Computed values

EAM (force field) predicts that Cu3Co4Ni5 (Pmm2, orthorhombic) has an average volume per atom of 11.2 Å^3/atom. rVV10 gives C28H14S2 (P-1, triclinic) (remark: doubtful: the cell isn't fully relaxed) a formation energy of -0.05 eV per atom. When IrGa2 (Cmcm) is measured, the volume is 15.32 Å³/atom (diffraction). OFR2 predicts that IrGa2 (Fm-3m, cubic) has an average volume per atom of 16.7 Å^3/atom. HSE06 gives NbPdSi (Pnma, orthorhombic) (uniaxial strain ε = -1% along [100]) a DOS near EF (about ±0.4 eV) of 0.424 states/eV per atom, a ΔE vs. the undeformed cell of 0.926 meV per atom and a uniaxial stress (tension positive) of -2.000 GPa. r²SCAN predicts that Ca3MgO (Pm-3m, cubic) has an average volume per atom of 24.4 Å^3/atom. MACE-MPA-0 (machine-learned potential) predicts that Mg2Sn2SiO8 (C2/m, monoclinic) (remark: without LO-TO splitting) has a highest optical phonon frequency at Γ of 796 1/cm. r²SCAN gives Sc2GeO5 (C2/c) (-2% uniaxial strain along [010]) an ε(0) of 11.3. PBEsol predicts that Sr2NiPtO6 (P-3m1, trigonal) has an electron effective mass of 1.20 m₀. Experimentally, Ti3Au (A15, Pm-3n) has a band gap of 0 eV (a metal, no gap). LDA predicts that Ti3Au (P4/mmm, tetragonal) has a calculated E_gap of 0.00 eV. MACE-MPA-0 (machine-learned potential) gives L21 TiFe2Ga ((001)-plane biaxial strain: +1.5%) a ΔE vs. the undeformed cell of 4.240 meV per atom and an average in-plane normal stress (+ tensile, − compressive) of 3.601 GPa. r²SCAN gives AgCo3Al4 (P4/mmm) a density of 6.535 g/cm3, a mean nearest-neighbour (NN) spacing of 2.484 Å, a unit-cell edge length a of 2.811 Å, a lattice parameter c of 12.63 Å and an average distance from the Ag site to its 14 nearest neighbors of 2.921 Å. HSE06 gives Ta2Cr (I4/mmm) a DOS near EF (about ±0.2 eV) of 0.824 states/eV per atom, an average band velocity magnitude at EF of 4.281 10⁵ m/s, an elastic stiffness c11 of 398.5 GPa, an elastic stiffness c12 of 118.9 GPa, an elastic stiffness c13 of 146.6 GPa and an elastic stiffness c33 of 337.0 GPa.